crystal & symmetry & case & experimental value & functional & remark & result \\
\hline
Sc2TiSiO7 & Cm & - & - & LDA & - & highest zone-center phonon frequency of the computed cell 1017 cm^-1; energy of mixing ΔE$_{mix}$ (reference states: Sc$_2$Si$_2$O$_7$ and Sc$_2$Ti$_2$O$_7$, both in space group C2/m) 7.988 meV/atom \\
vacancy-ordered double perovskite Rb$_2$SnCl$_6$ & - & - & volume = 28.94 Å³/atom (diffraction) & PBEsol & - & volume 29 Å^3/atom \\
Ga4AlP5 & I-4 & - & - & PET-OMAD-S (machine-learned potential) & - & C$_{44}$ 57.83 GPa; Poisson's ratio (Voigt–Reuss–Hill average) 0.264; hardness (Vickers, empirical estimate) 6.703 GPa; v$_L$ (polycrystal) 6.042 km/s; isotropic aggregate V$_S$ 3.422 km/s; elastic Debye temperature θ$_D$ 416.1 K \\
TiNb$_2$Al$_9$ & C2/m & - & - & PET-OMAD-S (machine-learned potential) & - & volume 16 Å^3/atom \\
HfNbC$_2$ & Pmmn & - & - & WC & - & average DOS within approximately ±0.2 eV of the Fermi level 0.319 states/eV per atom \\
AlFe$_2$Si & Fm$\bar{3}$m & (110)-oriented surface, 7.9 Å thick & - & PBE & doubtful: it includes the strain energy of another functional's geometry & surface energy 2.2 J/m2 \\
ordered Al$_{0.25}$In$_{0.5}$Ga$_{0.25}$As & P$\bar{4}$2m & - & - & r2SCAN & - & crystallographic density D$_x$ 5.095 g/cc; mean nearest-neighbour distance 2.514 angstrom; unit-cell parameter a 5.875 angstrom; c-axis lattice parameter 5.912 angstrom; mean bond length at the In site for 4-fold coordination 2.622 angstrom; mean bond length at the Al site for 4-fold coordination 2.477 angstrom \\
CdSe & - & (10$\bar{1}$0) surface slab, around 8 Å in thickness & - & SCAN & - & ionisation energy 6.0 eV \\
Cd$_2$ZnSTe$_2$ & Imm2 & (010)-oriented surface, 4.3 Å thick & - & LDA & - & CBM depth below vacuum 4.0 eV \\
gamma-Y$_2$Si$_2$O$_7$ & - & (010)-oriented surface, 10.8 Å thick & - & HSE06@PBE & - & ionisation energy 7.8 eV \\
Mn$_3$Fe$_4$ & R$\bar{3}$m & (0001)-oriented surface, 5.6 Å thick & - & PBEsol & doubtful & work function Φ 4.1 eV \\
InP & - & (110)-oriented surface, 16.6 Å thick & electron affinity = 4.4 eV ((110) face, derived from the photoelectric threshold) & HSE06@PBE & - & CBM depth below vacuum 3.9 eV \\
BiSbTe3 & P2/m & sheet, 2 layers & - & PET-OMat-S+D3(BJ) (machine-learned potential) & - & cleavage energy E$_{cl}$ 0.4 J/m2 \\
CaBiS2F & P4/nmm & sheet, 1 layer & - & r²SCAN+D3(BJ) & - & ionisation energy 5.0 eV \\
ordered K$_{0.8}$Na$_{0.2}$Cl & R$\bar{3}$m & (11$\bar{2}$0)-oriented surface, 4.4 Å thick & - & PBE & - & CBM depth below vacuum 1.6 eV \\
TiMoSi$_2$ & Pmn2$_1$ & - & - & PBEsol & - & unit-cell parameter a 3.935 angstrom; lattice parameter b 5.995 angstrom; c-axis lattice parameter 4.822 angstrom; crystallographic density D$_x$ 5.840 g/cc; mean nearest-neighbour distance 2.502 angstrom; separation of the closest pair of atoms 2.491 angstrom \\
Zn$_2$La & Fd$\bar{3}$m & neutral C interstitial, 24-atom cell, Zn-rich growth conditions & - & PET-OMat-S (machine-learned potential) & doubtful & defect formation energy 2.2 eV \\
CSi$_3$ & P3m1 & (11$\bar{2}$0)-oriented surface, 5.0 Å thick & - & PBE & - & work function Φ 5.0 eV \\
MgZnO2 & Pm & Li substituting for Zn (site 1 of 3), 1 in 6 & - & PBE & - & unit-cell parameter a 5.237 angstrom; lattice parameter b 3.021 angstrom; c-axis lattice parameter 7.396 angstrom; average nearest-neighbor distance at the 6-coordinate dopant site 2.174 angstrom; relative change in volume per atom -1.401 % \\
TiSi$_3$C$_4$ & P3m1 & (11$\bar{2}$0)-oriented surface, 4.7 Å thick & - & PBEsol & - & surface energy 2.6 J/m2 \\
RbCd4As3 & R-3m & (11-20) surface, 6.7 Å film & - & PBEsol & - & surface energy 0.5 J/m2 \\
Li$_3$Al$_2$ & R$\bar{3}$m & (0001)-oriented surface, 4.7 Å thick & - & LDA & - & work function Φ 2.3 eV \\
HfSnSSe3 & P3m1 & neutral Sn-on-Se antisite (site 2 of 3), 24-atom cell & - & HSE06 & doubtful: the moment doesn't fit the electron count, so bands are partly filled on this k-mesh & computed largest gap near E$_F$ 0.286 eV; computed electronic gap between occupied and empty levels 0.000 eV; total magnetization of the cell 0.997 Bohr magnetons; largest single-site spin moment (m$_{max}$) 0.119 Bohr magnetons \\
PtAl4 & I4/m & - & - & MEAM (force field) & - & volume 15 Å^3/atom \\